DFT results

* Zr2AgAl2 in P4/mbm: r²SCAN electrical resistivity at 300 K 48.4 μΩ cm
* TaRuNiCu in I-4m2: r²SCAN electrical resistivity at 300 K 17.6 μΩ cm
* CsCl-type RuAl, (110) plane strained biaxially by +1%, remaining dimensions unchanged: GGA-PBEsol electrical resistivity at 300 K 7.1 μΩ cm [experimental value: unstrained RuAl (Pm-3m): resistivity = 14.3 μΩ cm (polycrystal, 300 K, van der Pauw)]
* PtSbTe in Pmn21: GGA-PBEsol electrical resistivity at 300 K 31.2 μΩ cm
* La2CdSi in Fm-3m: r²SCAN electrical resistivity at 300 K 57.3 μΩ cm
* YNi2In in P6_3/mmc: GGA-PBEsol electrical resistivity at 300 K 20.8 μΩ cm
* NbRh in P2_1/m: GGA-PBEsol electrical resistivity at 300 K 20.8 μΩ cm
* CaZnAl in P-62m: r²SCAN electrical resistivity at 300 K 20.9 μΩ cm
* Ti2CSn in R-3m: GGA-PBEsol electrical resistivity at 300 K 18.9 μΩ cm
* ordered Mg0.75Cd0.125Zn0.125 in I4/mmm: r²SCAN electrical resistivity at 300 K 5.4 μΩ cm
* Y2Hf2GeSi in P4mm: r²SCAN electrical resistivity at 300 K 57.5 μΩ cm
* WRh2Al in P4/mmm: GGA-PBEsol electrical resistivity at 300 K 7.6 μΩ cm
* NiRu2 in P-3m1, at the lattice parameters of NiCu2: GGA-PBEsol electrical resistivity at 300 K 9.4 μΩ cm
* Zr4RhGe in I422: GGA-PBEsol electrical resistivity at 300 K 96.7 μΩ cm
* ScLiGa2 in R-3m, on the lattice of ScCuGa2: r²SCAN electrical resistivity at 300 K 22.7 μΩ cm
* Ge3C in P3m1, -0.8% biaxial strain in the (10-10) plane: GGA-PBEsol electrical resistivity at 300 K 51.8 μΩ cm
* LuCo2BGe in I4mm: GGA-PBEsol electrical resistivity at 300 K 11.2 μΩ cm
* Mg2Sc6NO in Fm-3m: GGA-PBEsol (remark: doubtful) electrical resistivity at 300 K 33.4 μΩ cm
* Sc2GeTe in R-3m: GGA-PBEsol electrical resistivity at 300 K 19.6 μΩ cm
* TiRu2RhAl2 in P4mm: r²SCAN electrical resistivity at 300 K 8.3 μΩ cm
* ZrNb3C2N2 in P3m1, at the lattice parameters of TaNb3C2N2: GGA-PBEsol electrical resistivity at 300 K 49.0 μΩ cm
* ordered LaTe0.5S0.5 in P6_3/mmc: GGA-PBEsol (remark: doubtful) electrical resistivity at 300 K 34.7 μΩ cm
* V3NbRu2 in P4/mmm: GGA-PBEsol electrical resistivity at 300 K 44.6 μΩ cm
* VMo2 in P-3m1: GGA-PBEsol electrical resistivity at 300 K 4.9 μΩ cm